First-principles data

## tetragonal Li2SrB14 in P4/mbm, no. 127
r2SCAN meta-GGA results
bulk modulus K: 154 GPa

## rhombohedral Zr3C2Bi2 in R-3m, no. 166
r2SCAN meta-GGA results
bulk modulus K: 59 GPa

## ZnPdF6 in R-3
r2SCAN+rVV10 results
bulk modulus K: 52 GPa

## NaCu2Si2 in I4/mmm
r2SCAN meta-GGA results
bulk modulus K: 87 GPa

## rhombohedral CaPuO4 in R-3m, no. 166
DFT (PBEsol) results
bulk modulus K: 146 GPa

## orthorhombic BaSc4GeN3 in Cmcm, no. 63
r2SCAN meta-GGA results
bulk modulus K: 56 GPa

## Ba23PbSb8(BO3)8 in P3m1
r2SCAN meta-GGA results
bulk modulus K: 47 GPa

## triclinic Nd28C2O41 in P-1, no. 2
r2SCAN meta-GGA results
bulk modulus K: 129 GPa

## Ba3BiO5 in Cm
r2SCAN+rVV10 results
bulk modulus K: 69 GPa

## hexagonal triiron silicide (Fe3Si) in P6_3/mmc, no. 194
r2SCAN meta-GGA results
bulk modulus K: 168 GPa

## cubic BaNbF7 in Pa-3, no. 205
DFT (PBEsol) results
bulk modulus K: 47 GPa

## orthorhombic Cs2LiAlAs2 in Ibam, no. 72
r2SCAN+rVV10 results
bulk modulus K: 24 GPa

## monoclinic Ca2Gd4Al7Si3O23N in C2, no. 5
r2SCAN meta-GGA results
bulk modulus K: 176 GPa

## MgB12C2 in Imma
r2SCAN+rVV10 results
bulk modulus K: 236 GPa

## W6PoSe6S5 in P31m
r2SCAN+D4 results
bulk modulus K: 49 GPa

## tetragonal Ca7PbSe6S2 in P4/mmm, no. 123
r2SCAN+rVV10 results
bulk modulus K: 56 GPa

## tetragonal Bi2Ge4O11 in P4_2/m, no. 84
r2SCAN meta-GGA results
bulk modulus K: 34 GPa

## orthorhombic Ba3Ge4 in Cmcm, no. 63
r2SCAN meta-GGA results
bulk modulus K: 35 GPa

## cubic LiMg2Pd in Fm-3m, no. 225
r2SCAN meta-GGA results
bulk modulus K: 62 GPa

## monoclinic Si3SbAs3 in C2/m, no. 12
r2SCAN+D4 results
bulk modulus K: 27 GPa

## triclinic In8Al8Se7S9 in P-1, no. 2
r2SCAN meta-GGA results
bulk modulus K: 18 GPa

## Sc5O6 in C2/m
r2SCAN meta-GGA results
bulk modulus K: 166 GPa

## tetragonal Zr30Ag5In12Ga in I422, no. 97
DFT (PBEsol) results
bulk modulus K: 110 GPa

## MgZnHfO4 in P4122
r2SCAN+rVV10 results
bulk modulus K: 160 GPa

## hexagonal Hf2Sn2C in P6_3/mmc, no. 194
r2SCAN meta-GGA results
bulk modulus K: 120 GPa

## cubic calcium subnitride (Ca2N) in Fd-3m, no. 227
r2SCAN+rVV10 results
bulk modulus K: 47 GPa
observed: Ca2N (R-3m): bulk modulus 45 GPa (synchrotron powder XRD in a diamond-anvil cell at room temperature)

## Ni2In2Ga in P-3m1
DFT (PBEsol) results
bulk modulus K: 121 GPa

## rhombohedral Ni3Ga2Si3 in R-3m, no. 166
r2SCAN meta-GGA results
bulk modulus K: 162 GPa

## monoclinic Na3ScIn2S6 in C2/m, no. 12
r2SCAN meta-GGA results
bulk modulus K: 54 GPa

## Ti10Si5Te2 in Ccce
r2SCAN meta-GGA results
bulk modulus K: 125 GPa

## monoclinic molybdic oxide (MoO3) in Pc, no. 7
r2SCAN meta-GGA results
bulk modulus K: 101 GPa

## Fe2Co2GaBi in P-6
r2SCAN meta-GGA results
bulk modulus K: 74 GPa